Calculated properties

PET-OMAD-S (machine-learned potential) gives BiInCdTe in R3m (remark: without LO-TO splitting) a highest optical phonon frequency at Γ of 150 cm^-1. SevenNet-0 (machine-learned potential) gives Al3InPSb3 in R3m a lowest Γ-point phonon frequency excluding acoustic modes (imaginary reported as negative) of 34.87 cm^-1. PBEsol gives IrNiSi in P42/mmc a cell volume per atom of 13 Å³ per atom. PBEsol gives Y3C in R-3m an ab-plane ρ × λ of 18.60 10⁻¹⁶ Ω m² and a ρ × λ parallel to the c axis of 18.53 10⁻¹⁶ Ω m². When SiC (R3m) at ambient pressure is measured, the volume is 10.33 Å³/atom (diffraction). SCAN0 gives silicon carbide in Imm2 (under 16 GPa) a cell volume per atom of 10 Å³ per atom. optB88-vdW predicts that SnSi2CGe2 in Imm2 has a lowest Γ-point phonon frequency excluding acoustic modes (imaginary reported as negative) of 60.73 cm^-1. HSE06 gives SnGeSi6 in Pm (+2.25% shear strain between [100] and [001]) a calculated min. direct gap of 0.663 eV. PET-MAD-S 1.6 (machine-learned potential) predicts that Au4LiY in R3m has a VRH shear modulus G of 29.75 GPa, a Young's modulus (Voigt–Reuss–Hill average) of 80.96 GPa, an elastic stiffness c11 of 149.2 GPa, an elastic stiffness c12 of 90.15 GPa, an elastic stiffness c13 of 64.28 GPa and an elastic stiffness c33 of 141.2 GPa. revTPSS predicts that NiBa in P6_3/mmc has a calculated E_gap of 0.0 eV. PBEsol gives Ti2Si3 in Fdd2 a lowest Γ-point phonon frequency excluding acoustic modes (imaginary reported as negative) of 117.2 cm^-1, a total EPC strength λ of 0.545 and a mean free path of electrons at 300 K of 3.529 nm. PBEsol predicts that cinnabar-type cadmium telluride in P3_121 (+1% [1-100] uniaxial strain) has a lowest Γ-point phonon frequency excluding acoustic modes (imaginary reported as negative) of 15.43 cm^-1. HSE06 predicts that Sn2Au2La in I4/mmm has a calculated E_gap of 0.0 eV.